Simulation summary

With SevenNet-0 (machine-learned potential), we obtain for InLi3O2 (space group R-3m) (remark: doubtful: it relaxed to a cell whose proportions differ from the given one's by over 8%) an average volume per atom of 15.4 Å³ per atom.

Measurements on unstrained LiAlO2 (P41212) find a volume of 10.52 Å³/atom (diffraction). Calculations on alpha-LiAlO2 (space group R-3m) (uniaxial [0001] strain of -1.5%) with rigid-ion Morse (force field) yield an average volume per atom of 7.9 Å³ per atom.